{"formula": "MgHfZnGa", "sg": "Pmmm, no. 47", "xc": "DFT-r2SCAN", "density [g/cm³]": 8.094, "mean distance to the nearest neighbour [Å]": 2.842, "lattice constant a [Å]": 3.881, "lattice constant b [Å]": 4.152, "lattice constant c [Å]": 4.302, "mean distance from the Hf site to its 12 nearest neighbours [Å]": 2.909}
{"formula": "B2 VRu", "sg": "Pm-3m", "xc": "PET-OMat-S (machine-learned potential)", "remark": "without LO-TO splitting", "top optical phonon [cm⁻¹]": 95}
{"formula": "Ag3Sb", "sg": "Pmmn, no. 59", "xc": "PET-OMat-S (machine-learned potential)", "volume [Å³ per atom]": 19.8, "experiment": "volume 19.03 Å³/atom (diffraction)"}
{"formula": "Fr4ZnAsP", "sg": "R3m, no. 160", "xc": "DFT-PBEsol", "shear modulus (Hill average) [GPa]": 6.51, "Young's modulus (Hill average) [GPa]": 16.89, "highest zone-centre vibration of the computed cell [cm⁻¹]": 384.1, "energy of mixing from Fr4ZnP2 and Fr4ZnAs2 in the R-3m structure [meV/atom]": 0.663, "Poisson's ratio (Hill average)": 0.297, "longitudinal speed of sound in a polycrystal [km/s]": 1.984}
{"formula": "Mg3HgO4", "sg": "Pmmm, no. 47", "xc": "r2SCAN-L", "energy of formation [eV per atom]": -2.10}
{"formula": "W3NbGeSi7", "sg": "P4mm, no. 99", "xc": "PET-MAD-S 1.6 (machine-learned potential)", "lowest optical phonon at the zone centre (negative if imaginary) [cm⁻¹]": 85.30}
{"formula": "Y2PtCuAl4", "sg": "Amm2", "xc": "DFT (LDA)", "density of states within about 0.2 eV of the Fermi level [states/eV per atom]": 0.282}
{"formula": "Hf3ZrSe8", "sg": "P-3m1, no. 164", "case": "under an applied pressure of 4 GPa", "xc": "DFT-HSE06", "calculated band gap [eV]": 0.54}
{"formula": "Cs2TaBiO6", "sg": "Fm-3m, no. 225", "xc": "MACE-MPA-0 (machine-learned potential)", "energy of formation [eV per atom]": -1.83}
{"formula": "AgICl6", "sg": "Fm-3m, no. 225", "xc": "SevenNet-0 (machine-learned potential)", "volume [Å³ per atom]": 35.4}
{"formula": "Ti2WNi", "sg": "Fm-3m, no. 225", "xc": "HSEsol+SOC", "calculated band gap [eV]": 0.00}
{"formula": "Y4Au3Cd", "sg": "P4/mmm", "case": "on the lattice of Y4Au3Zn", "xc": "DFT-HSE06", "density of states within about 0.2 eV of the Fermi level [states/eV per atom]": 0.457}
{"formula": "BaAuSi3", "sg": "I4mm, no. 107", "xc": "HISS+SOC", "calculated band gap [eV]": 0.00}
{"formula": "Ag3Sb11", "sg": "Cm, no. 8", "xc": "HSEsol", "volume [Å³ per atom]": 32.4}
{"formula": "Sc2Ga3N5", "sg": "Imm2, no. 44", "xc": "DFT-PBEsol", "static permittivity": 11.8}
{"formula": "NbWAl", "sg": "Fmm2, no. 42", "xc": "MACE-MPA-0 (machine-learned potential)", "lowest optical phonon at the zone centre (negative if imaginary) [cm⁻¹]": 70.53}
{"formula": "RhAl3S6", "sg": "R-3, no. 148", "case": "under uniaxial strain of -0.8% in the [0001] direction", "xc": "DFT-PBEsol", "volume [Å³ per atom]": 17.1}
{"formula": "CdZn4S4Te", "sg": "R3m, no. 160", "xc": "DFT-HSE06", "calculated smallest direct gap [eV]": 1.015, "hole mass (harmonic mean over directions) [m_e]": 0.325}
{"formula": "Y2ZrAs3", "sg": "I4/mmm", "xc": "WC", "remark": "doubtful: it includes the strain energy of another functional's geometry", "energy of formation [eV per atom]": -1.43}
{"formula": "Ti3GeN4O2", "sg": "P1, no. 1", "xc": "DFT-r2SCAN", "mean electronic relative permittivity": 5.078, "long-wavelength refractive index (mean over directions)": 2.253}
{"formula": "Sr2HfZrO6", "sg": "Cm, no. 8", "xc": "DFT-PBEsol", "remark": "doubtful", "hole mass (harmonic mean over directions) [m_e]": 2.861}
{"formula": "SnGeSTe", "sg": "R3m, no. 160", "case": "biaxial ε_∥ = +0.8%, (0001) plane", "xc": "DFT-r2SCAN", "calculated smallest direct gap [eV]": 0.599}
{"formula": "Ba3SiO", "sg": "Imma, no. 74", "case": "under an applied pressure of 6 GPa", "xc": "BEEF-vdW", "volume [Å³ per atom]": 27.7}
{"formula": "LaAuOS", "sg": "Cmme, no. 67", "xc": "DFT-r2SCAN", "volume [Å³ per atom]": 19.5}